Simulation summary

| formula | symmetry | system | experiment | theory | remark | result |
|---|---|---|---|---|---|---|
| KZnB3O6 | P-1, triclinic | - | a = 6.744, b = 6.926, c = 7.072 Å (triclinic, edge-sharing BO4, 298 K, powder XRD, on the paper's own axes) | HSE06 | - | lattice constant a 6.899 Å; unit-cell parameter b 6.881 Å; unit-cell edge length c 7.066 Å |
| Ti2Ga3 | P4/m | (110) surface, 4.4 Å film | - | r²SCAN+SOC | doubtful: it includes the strain energy of another functional's geometry | specific surface energy 2.1 J m⁻² |